When orthorhombic InGaSe3 (indium gallium selenide) (space group Cmc21) is calculated with r2SCAN+rVV10 and r2SCAN, the elastic constant C44 is 2.2 GPa, the elastic constant C55 is 26.1 GPa and the elastic constant C66 is 13.8 GPa.
When hole carriers in monoclinic Na2PdP2O7 (space group C2/c) is calculated with HSE06+SOC (remark: The holes are so heavy that they may hop rather than move in bands, which the calculation assumes), the Seebeck coefficient at 600 K and a carrier concentration of 1e+18 cm⁻³ is 793 uV/K, the Seebeck coefficient at 600 K and a carrier concentration of 1e+19 cm⁻³ is 594 uV/K, the Seebeck coefficient at 600 K and a carrier concentration of 1e+20 cm⁻³ is 395 uV/K and the Seebeck coefficient at 600 K and a carrier concentration of 1e+21 cm⁻³ is 192 uV/K.
We ran r2SCAN meta-GGA on Bi2MgO6 (space group P42/mnm) and found that its Bi-projected ⟨ω_ph⟩ is 154 cm-1, its Mg-projected ⟨ω_ph⟩ is 308 cm-1 and its O-projected ⟨ω_ph⟩ is 414 cm-1.
We ran r2SCAN+rVV10 on rhombohedral Pb2O3 (lead oxide) (space group R-3) (calculated at 300 K) and found that its lattice contribution to the thermal conductivity parallel to a is 4.6 W/m-K, its b-axis lattice thermal conductivity is 4.6 W/m-K and its κ_ph ∥ c is 1.4 W/m-K.
When tetragonal Cd2GeSiP4 (space group I-4) is calculated with r2SCAN meta-GGA, the maximum polar LO phonon wavenumber is 480 cm-1.
We ran r2SCAN+rVV10 on orthorhombic Ba2MgBi2 intermetallic (space group Cmc21) (calculated at 600 K) and found that its median heat-carrier MFP is 12 nm, its median v_g (heat carriers) is 1.3 km s⁻¹ and its median phonon scattering time for heat-carrying modes is 8.8 ps.
When n-type carriers in orthorhombic C2H6KN4O4P (space group Fdd2) is calculated with HSE06+SOC (remark: The electrons are so heavy that they may hop rather than move in bands, which the calculation assumes), the Seebeck coefficient at 600 K and a carrier concentration of 1e+18 cm⁻³ is -830 uV/K, the Seebeck coefficient at 600 K and a carrier concentration of 1e+19 cm⁻³ is -632 uV/K, the Seebeck coefficient at 600 K and a carrier concentration of 1e+20 cm⁻³ is -434 uV/K and the Seebeck coefficient at 600 K and a carrier concentration of 1e+21 cm⁻³ is -234 uV/K.
We ran r2SCAN+U on triclinic NdVO3 (neodymium vanadium oxide) (space group P-1) and found that its vibrational Helmholtz energy A_vib at 50 K is 63 meV atom⁻¹, its vibrational Helmholtz energy A_vib at 100 K is 61 meV atom⁻¹, its vibrational Helmholtz energy A_vib at 200 K is 52 meV atom⁻¹, its vibrational Helmholtz energy A_vib at 298 K is 36 meV atom⁻¹, its vibrational Helmholtz energy A_vib at 600 K is -52 meV atom⁻¹ and its vibrational Helmholtz energy A_vib at 1000 K is -224 meV atom⁻¹.
When Ca2InGaO5 (space group Cmc21) is calculated with HSE06 hybrid DFT, the electronic part of the relative permittivity (ε_el) is 3.54, the optical refractive index is 1.88, the birefringence Δn is 0.042, the below-bandgap Fresnel reflectance is 0.093 and the electronic polarizability is 12.7 Å³ per formula unit.
We ran HSE06+SOC on n-type carriers in orthorhombic Rb2Be2Si2O7 (space group Pnn2) and found that its Seebeck coefficient at 900 K and a carrier concentration of 1e+18 cm⁻³ is -545 uV/K, its Seebeck coefficient at 900 K and a carrier concentration of 1e+19 cm⁻³ is -348 uV/K and its Seebeck coefficient at 900 K and a carrier concentration of 1e+20 cm⁻³ is -165 uV/K.
As measured, MnB2 (P6/mmm) has a linear thermal expansion coefficient of 5.1 10⁻⁶/K (in the basal plane, 300 K, high-temperature X-ray powder diffraction). We ran r2SCAN meta-GGA on AlB2-type MnB2 (space group P6/mmm) and found that its mean CLTE (100 K) is 3.3 ×10⁻⁶ K⁻¹, its mean CLTE (200 K) is 6.4 ×10⁻⁶ K⁻¹, its mean CLTE (300 K) is 8.2 ×10⁻⁶ K⁻¹, its mean CLTE (400 K) is 9.3 ×10⁻⁶ K⁻¹, its mean CLTE (500 K) is 10.0 ×10⁻⁶ K⁻¹ and its mean CLTE (700 K) is 10.7 ×10⁻⁶ K⁻¹.
We ran r2SCAN+SOC on hole carriers in monoclinic K2CdP2O7 (space group C2/c) and found that its Seebeck coefficient at 900 K and a carrier concentration of 1e+18 cm⁻³ is 814 uV/K, its Seebeck coefficient at 900 K and a carrier concentration of 1e+19 cm⁻³ is 616 uV/K, its Seebeck coefficient at 900 K and a carrier concentration of 1e+20 cm⁻³ is 418 uV/K and its Seebeck coefficient at 900 K and a carrier concentration of 1e+21 cm⁻³ is 226 uV/K.
When cubic Ba3Zn5In2O11 (barium zinc indium oxide) (space group F-43m) (calculated at 600 K) is calculated with r2SCAN meta-GGA, the median heat-carrier MFP is 32 nm, the median v_g (heat carriers) is 2.4 km s⁻¹ and the median phonon scattering time for heat-carrying modes is 9.0 ps.
When n-type carriers in monoclinic AgHgSbSe2 (space group P21/m) is calculated with HSE06+SOC, the peak relaxation-time-normalized power factor at 300 K is 56 ×10¹⁰ W/(m K² s), the peak relaxation-time-normalized power factor at 600 K is 94 ×10¹⁰ W/(m K² s) and the peak relaxation-time-normalized power factor at 900 K is 120 ×10¹⁰ W/(m K² s).
We ran r2SCAN+rVV10 and r2SCAN on monoclinic Ba2CaAs2 (barium calcium arsenide) (space group P21/c) and found that its electron Fröhlich coupling constant is 2.25, its stabilisation energy of the electron polaron is 43 meV, its polaron mass for electrons is 1.6 m_e, its Fröhlich electron-phonon coupling parameter for holes is 3.89, its E_b (hole polaron) is 76 meV and its m_pol (holes) is 7.8 m_e.
When the Pd 3d core level of PdGa (space group P213) (reference: palladium, in space group 225) is calculated with r2SCAN meta-GGA, the binding energy relative to the Fermi level is 336.61 eV, the binding energy shift ΔE_B is 1.53 eV, the initial-state contribution to the core-level shift is 0.83 eV and the relaxation contribution to the binding energy shift is 0.70 eV.